crystal	space group	system	observed	functional	remark	result
Ca2ScTaO6	P4/mmm	-	-	DFT (PBEsol)	-	volume 12.8 Å³ per atom
CuIn4ScO8	F-43m	-	-	DFT (PBEsol)	-	formation energy -1.77 eV per atom
Cs2NpBr6	Fm-3m	-	-	r2SCAN meta-GGA	doubtful: the cell isn't fully relaxed	volume 38.8 Å³ per atom
CrRh2	Cm	-	-	DFT (PBEsol)	-	density 11.17 g/cm³; mean distance to the nearest neighbour 2.538 Å; lattice constant a 9.580 Å; lattice constant b 2.649 Å; lattice constant c 6.219 Å; β of the conventional cell 103.8 °
MgCu2SiS4	Pmn2_1	(001) biaxial strain, ε = +1%	unstrained MgCu2SiS4 (Pmn21): band gap = 3.2 eV (powder, UV/Vis/NIR diffuse reflectance)	HSE06 hybrid DFT	-	theoretical band gap 3.04 eV
AgCNS	C2/c	-3% [100] uniaxial strain	-	DFT (PBEsol)	doubtful: it relaxed to a cell whose proportions differ from the given one's by over 8%	hole mass (harmonic mean over directions) 1.055 m_e; energy relative to the unstrained cell 0.363 meV/atom; uniaxial stress, positive in tension -0.174 GPa
La2Zr2S7	Fd-3m	-	-	r2SCAN meta-GGA	-	volume 24.9 Å³ per atom
Ni2BiSbAs2	P2_1	using the Pt2BiSbAs2 cell parameters	-	HSE06 hybrid DFT	-	theoretical band gap 0.00 eV
InGaAl2Sb4	P222	-	-	MACE-MPA-0 (machine-learned potential)	without LO-TO splitting	highest zone-center phonon 230 cm⁻¹
La2RuGa10	I4/mmm	-	-	r2SCAN meta-GGA	-	density of states within about 0.4 eV of the Fermi level 0.350 states/eV per atom
AgCuInGaSe4	I-4	+2% biaxial strain in the (100) plane	-	r²SCAN0	-	theoretical band gap 1.89 eV
CsKCd2As2	P3m1	-	-	DFT (PBEsol)	without LO-TO splitting	highest zone-center phonon 179 cm⁻¹
Ag2ZnSiO4	Pc	(001) biaxial strain, ε = -0.8%	unstrained Ag2ZnSiO4 (Pc): volume = 12.98 Å³/atom (diffraction)	r2SCAN meta-GGA	-	volume 12.9 Å³ per atom
In2B3N3P2	I-4m2	-	-	DFT (PBEsol)	-	density of states within about 0.2 eV of the Fermi level 0.311 states/eV per atom
CoPd3Ni4	P4/mmm	-	-	SevenNet-l3i5 (machine-learned potential)	-	bulk modulus 191 GPa
CdZnAsH	R-3m	-	-	MACE-MPA-0 (machine-learned potential)	-	volume 17.3 Å³ per atom
Y8CoAg2	C2/m	-0.75% [001] uniaxial strain	-	r2SCAN meta-GGA	-	longest distance from Ag to its first shell of neighbours 3.409 Å; mean transverse strain 0.274 %
Ca4SbBr5	C2/m	-1.5% [010] uniaxial strain	-	DFT (PBEsol)	-	hole mass (harmonic mean over directions) 0.461 m_e; energy relative to the unstrained cell 0.907 meV/atom; uniaxial stress, positive in tension -0.600 GPa
C22H32Se4	P-1	-	-	SCAN+rVV10	doubtful	electron effective mass 5.68 electron masses
YSO	Cm	-	-	HSE06 hybrid DFT	-	density 4.133 g/cm³; mean distance to the nearest neighbour 2.101 Å; lattice constant a 8.713 Å; lattice constant b 3.976 Å; lattice constant c 6.355 Å; β of the conventional cell 91.17 °
AlNi2Cu5	C2/m	-	-	r2SCAN meta-GGA	-	shortest distance from Al to its first shell of neighbours 2.481 Å; longest distance from Al to its first shell of neighbours 2.567 Å
dinickel phosphide	I4/mcm	-	Ni2P (P-62m): formation enthalpy = -44 kcal/mol, or -0.636 eV/atom (298 K)	MACE-MPA-0 (machine-learned potential)	-	formation energy -0.30 eV per atom
Ta3VC4	Pm-3m	+1.6% uniaxial deformation along [001], cell otherwise fixed	-	PET-OMat-S (machine-learned potential)	-	energy relative to the unstrained cell 5.022 meV/atom; uniaxial stress, positive in tension 9.079 GPa
Mn3CoPtNi7	Pmm2	-	-	r2SCAN meta-GGA	-	density of states within about 0.4 eV of the Fermi level 0.591 states/eV per atom; spin polarisation near the Fermi level -34.65 %; largest spin moment on one atom 3.733 μB
Bi2SnTeSe4	P1	-	-	HSE06 hybrid DFT	-	theoretical smallest direct gap 1.278 eV
NaBi2NbSe6	C2/m	-	-	r²SCANh	doubtful	theoretical band gap 0.73 eV
Pd3NiAu2	P4/mmm	AFM, alternating (110) planes	-	r2SCAN meta-GGA	doubtful: it includes the strain energy of another functional's geometry	energy relative to the ferromagnetic start 92.22 meV per Ni atom
TaMo2S4	C2/m	-	-	HSE06 hybrid DFT	-	theoretical band gap 0.00 eV
MgHg2S3	Cc	-	-	HSE06 hybrid DFT	-	theoretical band gap 1.59 eV
LaTlSeTe	R3m	-	-	HSE06 hybrid DFT	-	volume 35.3 Å³ per atom
YTi2N3	I4/mmm	-	-	SCAN	doubtful: the average over energy may be far from the value at the Fermi level itself, and can even change the other way	density of states within about 0.2 eV of the Fermi level 0.400 states/eV per atom
Hf3Ga2	P4/mbm	(001) biaxial strain, ε = +3%	-	DFT (PBEsol)	-	density of states within about 0.2 eV of the Fermi level 0.904 states/eV per atom; mean in-plane stress, positive in tension 2.026 GPa